First-principles data

CdZr3O [Cmcm], on the lattice of MgZr3O by DFT-PBEsol => density of states within about 0.2 eV of the Fermi level 0.741 states/eV per atom, shear modulus (Hill average) 58.08 GPa, Young's modulus (Hill average) 149.9 GPa, Poisson's ratio (Hill average) 0.290, longitudinal speed of sound in a polycrystal 5.157 km/s, transverse speed of sound in a polycrystal 2.802 km/s
CaMgAsO4F [C2/c, no. 15] by DFT-HSE06 => volume 12.3 Å³/atom; vs measured: volume = 12.11 Å³/atom (diffraction)